## Hg (P6/mmm), +0.8% uniaxial strain along [0001]
PBE+D3 results
average volume per atom: 28.6 Å3/atom
experiment: unstrained Hg (P21/c): volume = 45.13 Å³/atom (diffraction)

## CdZnPt2F12 (P-1), -4.5% biaxial strain in the (001) plane
SevenNet-0+D3(BJ) (machine-learned potential) results
average volume per atom: 12.9 Å3/atom